Calculated properties

Compound; Space group; System; Theory; Remark; Result; experimental value
Co2GaAl; P4/mmm, No. 123; -; LAK; -; mean atomic volume 11.7 Å^3/atom; -
Y2Pt8GaAl; Cmmm, No. 65; -; PET-OMat-S (machine-learned potential); -; formation enthalpy -0.93 eV/atom; -
SnZrSe3Te; P21/m; -; MS2; doubtful: it includes the strain energy of another functional's geometry; formation enthalpy -0.80 eV/atom; -
B2NP; P3m1, No. 156; 1.5 GPa; GFN1-xTB (tight binding); -; density of electronic states g(E) within roughly 0.4 eV on either side of the Fermi level 0.199 states/eV per atom; -
WMoTe4; P3m1, No. 156; -; PET-OMAD-S (machine-learned potential); doubtful: it includes the strain energy of another functional's geometry; ΔE relative to the P-3m1 configuration -0.067 meV per atom; -
C; Fd-3m, No. 227; -; HSEsol; -; calculated smallest direct gap 6.988 eV; smallest direct gap = 7.3 eV (diamond, Γ25'v to Γ15c)
In2Al2V2O9; Pbam, No. 55; -; PBE+U; -; formation enthalpy -2.51 eV/atom; -
orthorhombic tridymite (SiO2); C2221, No. 20; -; WC; -; mean atomic volume 14.0 Å^3/atom; volume = 15.08 Å³/atom (diffraction)
FeCo2Ni; Pmm2, No. 25; -; EAM (force field); -; lowest q = 0 optical phonon frequency ν_opt (minus sign if imaginary) 116.5 1/cm; -
ZrNBr; -; two-dimensional crystal, isotropic in-plane strain of +1%; PBEsol; -; valence band maximum below the vacuum level 6.41 eV; -
Al3PAs2; Cmc21, No. 36; +3% [010] uniaxial strain; GFN1-xTB (tight binding); -; mean atomic volume 21.8 Å^3/atom; -
Sn4S5Se3; Cm, No. 8; -; PET-OMat-S (machine-learned potential); -; "VRH shear modulus G 24.26 GPa; Young's modulus E in the Hill approximation 59.00 GPa"; -
VHfSiN; R3m, No. 160; -; PBEsol; -; "ρ 8.708 g/cm³; mean nearest-neighbour (NN) spacing 2.206 angstrom; length of lattice vector a 3.086 angstrom; c 18.83 angstrom; mean bond length between the V site and its 3 nearest neighbours 2.029 angstrom"; -
CsCNS; Pnma; +2.4% shear strain between [010] and [001]; r²SCAN+rVV10; -; average electron effective mass 0.86 m_0; -
BiVS4; P2/m, No. 10; ε_biax = +3% in the (100) plane; PBE+D3(BJ); -; "length of lattice vector a 5.133 angstrom; unit-cell parameter b 3.613 angstrom; c 6.782 angstrom; ρ 5.136 g/cm³; mean nearest-neighbour (NN) spacing 2.435 angstrom; shortest S–neighbor distance in the first coordination shell 2.339 angstrom"; -
MoGa2; P63/mmc, No. 194; -; PET-MAD-S 1.6 (machine-learned potential); -; "elastic stiffness coefficient c44 81.90 GPa; Poisson's ratio from the Hill-averaged bulk and shear moduli 0.335; polycrystalline longitudinal sound velocity 5.097 km s⁻¹; isotropic aggregate VS 2.540 km s⁻¹; θD from elastic constants 333.5 K"; -
GaAlP2; R3m, No. 160; ε_biax = +3% in the (0001) plane; PW91; -; mean atomic volume 22.0 Å^3/atom; -
Au2Ge; P63/mmc, No. 194; -; PBE; -; density of electronic states g(E) within roughly 0.2 eV on either side of the Fermi level 0.285 states/eV per atom; -
gamma-AgI; -; initial structure: zinc blende; SCAN; -; relative energy vs. the wurtzite polymorph 0.54 meV per atom; -
NaLiFe2F6; Amm2, No. 38; +1% [001] uniaxial strain; PBEsol; -; net magnetic moment μ 0.80 μ_B/atom; -
Sc2InAlN4; P3m1, No. 156; -; LDA; -; harmonic average of the effective mass of holes over crystal directions 0.664 m_0; -
ZrSi2O6; C222, No. 21; (001) biaxial strain, ε∥ = +3.6%, ε⊥ = 0; r2SCAN; -; average electron effective mass 0.74 m_0; -
hcp Ag; P63/mmc, No. 194; ε_biax = -3% in the (0001) plane; LDA; without LO-TO splitting; maximum zone-center phonon frequency (no LO-TO splitting) 182 1/cm; -
pyrolusite (MnO2); -; ε_biax = -1.5% in the (001) plane; PBEsol; -; "density of electronic states g(E) within roughly 0.2 eV on either side of the Fermi level 0.243 states/eV per atom; maximum spin magnetic moment on a single atom 2.416 μ_B; elastic strain energy 6.078 meV per atom; average in-plane stress (tensile positive) -6.937 GPa"; unstrained MnO2 (rutile, P42/mnm): ordered moment = 2.34 μB (for Mn, neutron scattering)
Fe7Co; Im-3m, No. 229; -; EAM (force field); -; mean atomic volume 11.6 Å^3/atom; -
HfO2; P21/c, No. 14; with the lattice vectors of TiO2; HSEsol; -; calculated electronic band gap 6.25 eV; unstrained HfO2 (phase not stated): band gap = 5.68 eV (approximate value)
InCuGa2O4; P-6m2; -; PET-OMAD-S (machine-learned potential); without LO-TO splitting; maximum zone-center phonon frequency (no LO-TO splitting) 713 1/cm; -
W4Se7Te; Cm; +1.6% uniaxial strain along [010], other dimensions held; PBE+D3(BJ); -; "mean nearest-neighbour (NN) spacing 2.551 angstrom; shortest W–neighbor distance in the first coordination shell 2.530 angstrom; longest W–X distance (X = first-shell neighbor) 2.716 angstrom"; -
In2GaN3; I4/mmm, No. 139; -; PET-OMat-S (machine-learned potential); -; mean atomic volume 12.1 Å^3/atom; -
Hf2Si4CGe5; P3m1, No. 156; -; PBEsol; -; "ρ 6.144 g/cm³; mean nearest-neighbour (NN) spacing 2.304 angstrom; length of lattice vector a 3.461 angstrom; c 22.00 angstrom; average first-shell bond length around the Hf site 2.634 angstrom"; -
CdZn5Sb4; P-42m, No. 111; -; PET-OMat-S (machine-learned potential); -; formation enthalpy 0.11 eV/atom; -
anatase-type ZrO2; -; -1.5% [001] uniaxial strain; LDA; -; mean atomic volume 13.8 Å^3/atom; unstrained ZrO2 (P21/c): volume = 11.88 Å³/atom (diffraction)